First-principles data

When ordered W0.75Mo0.25Se2 (P-6m2) (-2% biaxial strain in the (0001) plane) is calculated with GFN1-xTB (tight binding), the energy relative to the unstrained cell is 9.304 meV/atom and the mean in-plane stress, positive in tension is -4.054 GPa.
When ILiO6Pb2 (Fm-3m) (+3% biaxial strain in the (111) plane) is calculated with PET-MAD-S 1.6 (machine-learned potential), the volume is 13.4 Å³ per atom.
We ran PBEsol on C4CrTaV2 (C2/m) and found that its magnetic moment is 0.15 μB per atom.
When Al3Rh (P4/mmm) is calculated with PBE, the volume is 15.3 Å³ per atom.
When MgZn3O4 (Pm) (at 2 GPa) is calculated with PBE, the lattice constant a is 5.239 Å, the lattice constant b is 3.281 Å, the lattice constant c is 5.656 Å, the density is 4.857 g/cm³ and the mean distance to the nearest neighbour is 1.984 Å.
When L12 Co3Pt is calculated with EAM (force field), the longitudinal speed of sound in a polycrystal is 4.523 km/s, the transverse speed of sound in a polycrystal is 2.049 km/s and the elastic Debye temperature is 301.6 K.
When B2FeNi (Pmc21) (-1.5% uniaxial strain along [100]) is calculated with SevenNet-l3i5 (machine-learned potential), the volume is 8.1 Å³ per atom.
When GeMnO3 (R3c) is calculated with PBE, the volume is 10.4 Å³ per atom. In experiments on GeMnO3 (Pbca), the volume is 12.20 Å³/atom (diffraction).
When TiWCN (R3m) is calculated with PW91, the elastic Debye temperature is 609.6 K.
When SrLaCuO4 (Cmcm) is calculated with PBEsol, the calculated band gap is 0.00 eV.
When AlAsGaSb (R3m) is calculated with PBEsol, the calculated smallest direct gap is 0.384 eV.
When NbO5Ta (Pmc21) is calculated with PBEsol, the hole mass (harmonic mean over directions) is 1.739 m_e.
We ran PBE on Al4AsIn2N5 (P3m1) and found that its density of states within about 0.4 eV of the Fermi level is 0.115 states/eV per atom.
We ran LDA (VWN) on HfPtS4 (P3m1) (on the lattice of HfSnS4) and found that its electron effective mass is 0.61 electron masses.
When Fe7Co (Cmmm) is calculated with MEAM (force field), the bulk modulus is 181 GPa.
When ZrMoN2 (P-6m2) (-0.75% biaxial strain in the (0001) plane) is calculated with PBEsol, the calculated band gap is 0.00 eV.